Calculated properties

1. Co1 Ni1 Si2 Zr1 (I4̄m2), -1% strain applied along the [001] axis: DFT (LDA) density of states within about 0.2 eV of the Fermi level 0.673 states/eV per atom, spin polarisation near the Fermi level -3.45 %, largest spin moment on one atom 0.490 μB
2. P4 Ru6 Zr1 (P6̄m2): DFT (LDA) density of states within about 0.4 eV of the Fermi level 0.392 states/eV per atom
3. S4 V1 Y1 (P1̄): rVV10 (remark: doubtful) electron effective mass 2.05 m_e
4. Al3 As2 N1 (I4̄m2), -0.75% strain applied along the [110] axis: mBEEF volume 17.6 Å³/atom
5. Mo3 Nb1 Ta1 W1 (Cmm2): DFT-r2SCAN density 12.60 g/cm³, mean distance to the nearest neighbour 2.741 Å, lattice constant a 3.200 Å, lattice constant b 4.556 Å, lattice constant c 13.48 Å, mean distance from the W site to its 14 nearest neighbours 2.927 Å
6. Cd3 Hg2 S4 Se1 (R3m), biaxial ε∥ = +1%, (0001) plane: DFT-HSE06 volume 26.7 Å³/atom
7. MoAlC (P4/nmm): PET-MAD-S 1.6 (machine-learned potential) (remark: without LO-TO splitting) highest zone-center phonon 590 cm-1
8. C1 Hf2 N2 Zr1 (P3m1): rev-vdW-DF2 formation energy -1.80 eV/atom
9. Ca1 Ga1 Rh2 Si1 (I4mm), under 5 GPa: DFT-PBEsol calculated band gap 0.00 eV
10. Ag2CdSiSe4 (I-42m): rSCAN (remark: doubtful: it includes the strain energy of another functional's geometry) formation energy -0.43 eV/atom
11. Al3 Cu4 Mo1 (P4/mmm): DFT-r2SCAN lowest optical phonon at the zone centre (negative if imaginary) 115.5 cm⁻¹
12. Hf1 Ni1 Ru1 Zn1 (Pmmm): PET-OMat-S (machine-learned potential) formation energy -0.44 eV/atom
13. Cd1 Pt3 (P6̄m2): DFT-PBEsol resistivity times mean free path, ρλ (mean over directions) 6.612 10⁻¹⁶ Ω m², resistivity times mean free path, ρλ (in the basal plane) 5.588 10⁻¹⁶ Ω m², resistivity times mean free path, ρλ (along c) 10.44 10⁻¹⁶ Ω m², Poisson's ratio (Hill average) 0.375, longitudinal speed of sound in a polycrystal 4.085 km/s, transverse speed of sound in a polycrystal 1.825 km/s
14. Ge1 Si1 Ti2 Zr2 (P4mm): HISS lowest optical phonon at the zone centre (negative if imaginary) 139.8 cm⁻¹
15. Cu2 V1 (Immm): DFT-PBEsol transverse speed of sound in a polycrystal 2.521 km/s, elastic Debye temperature 371.5 K
16. Zn2InAl2 (I4/mmm): PET-MAD-S 1.6 (machine-learned potential) volume 18.4 Å³/atom
17. Ba2Tl2O5 (Ima2): MACE-MPA-0 (machine-learned potential) volume 19.0 Å³/atom [experiment: Ba2Tl2O5 (Pnma): volume 18.17 Å³/atom (diffraction)]
18. As2Se5 (Fdd2): DFT-PBEsol formation energy 0.02 eV/atom
19. Zr4PdLi (P4/mmm): PET-OMat-S (machine-learned potential) shear modulus (Hill average) 33.76 GPa, Young's modulus (Hill average) 86.15 GPa, elastic constant C11 115.4 GPa, elastic constant C12 37.74 GPa, elastic constant C13 52.08 GPa, elastic constant C33 71.61 GPa
20. Ta2NbSi6 (C222): DFT-r2SCAN lattice constant a 4.784 Å, lattice constant b 8.287 Å, lattice constant c 6.563 Å, density 7.956 g/cm³, mean distance to the nearest neighbour 2.569 Å
21. Sn3Zn2SeSTe3 (Cm): DFT-r2SCAN formation energy -0.38 eV/atom
22. Al1 B5 N6 (P3m1), under 5 GPa: DFT (LDA) calculated band gap 3.22 eV
23. S1 Sn2 Te3 (P3̄m1): DFT (LDA) (remark: doubtful: it includes the strain energy of another functional's geometry) formation energy -0.07 eV/atom
24. B1 C1 In2 Zr4 (P3̄m1): DFT-r2SCAN formation energy -0.69 eV/atom
25. Mo1 Ni2 Ru1 (P4/mmm): DFT-HSE06 calculated band gap 0.00 eV
26. BaGa2As2O7 (R32): DD-RSH-CAM calculated band gap 7.18 eV
27. Cu2 Sr1 (P6/mmm): BEEF-vdW (remark: without LO-TO splitting) highest zone-center phonon 153 cm-1
28. Re3S2SeTe3 (Cm), at 6 GPa: rVV10 density of states within about 0.2 eV of the Fermi level 0.461 states/eV per atom
29. Co1 Nb2 (I4/mcm): LDA (VWN) density of states within about 0.2 eV of the Fermi level 0.920 states/eV per atom
30. Ge1 N2 Si1 (Pmn2₁): DFT-HSE06 electron effective mass 0.42 m_e
31. Ag5 Sc1 Si1 (P4/mmm): rSCAN (remark: doubtful: it includes the strain energy of another functional's geometry) formation energy 0.07 eV/atom
32. Al2 Sr1 (P4/nmm): DFT-r2SCAN density of states within about 0.2 eV of the Fermi level 0.201 states/eV per atom, Drude plasma energy (mean over directions) 2.103 eV, Drude plasma energy (in the basal plane) 2.517 eV, resistivity times mean free path, ρλ (mean over directions) 57.78 10⁻¹⁶ Ω m², resistivity times mean free path, ρλ (in the basal plane) 43.97 10⁻¹⁶ Ω m²